Calculated properties

Task: estimate the r2SCAN result for La2NiSn6 (Amm2).
Answer: volume per atom 26.7 Å3/atom

When LiBeAs (P4/nmm) is measured, the volume is 14.57 Å³/atom (diffraction).
Task: estimate the r2SCAN result for LiBeAs (P4/nmm).
Answer: volume per atom 14.5 Å3/atom

Q: What does r2SCAN give for half-Heusler YNiBi?
A: The volume per atom is 22.4 Å3/atom.

Q: What does r2SCAN give for Mg2ScSbO6 (R3)?
A: The volume per atom is 11.0 Å3/atom.

Q: What does r2SCAN give for Li2IrF6 (P-31m)?
A: The volume per atom is 10.4 Å3/atom.

Task: estimate the r2SCAN result for CuMg2AlSe4 (I-42m).
Answer: volume per atom 23.9 Å3/atom

Q: What does r2SCAN give for LaMn6Ge6 (Cmmm)?
A: The volume per atom is 16.6 Å3/atom.

Q: What does r2SCAN+U give for FeSbO3 (Pnma)?
A: The volume per atom is 11.8 Å3/atom.

Task: estimate the r2SCAN result for Hf3Ti2Ga3 (P63/mcm).
Answer: volume per atom 18.1 Å3/atom

Measurements on Na3Cu4S4 (Pbam) find a volume of 17.96 Å³/atom (diffraction).
Task: estimate the r2SCAN result for Na3Cu4S4 (Pbam).
Answer: volume per atom 17.6 Å3/atom

Q: What does r2SCAN give for EuNi2Ga3 (P6/mmm)?
A: The volume per atom is 16.1 Å3/atom.

In experiments on BaBAsO5 (P31), the volume is 13.54 Å³/atom (diffraction).
Q: What does r2SCAN give for stillwellite-type BaBAsO5?
A: The volume per atom is 13.8 Å3/atom.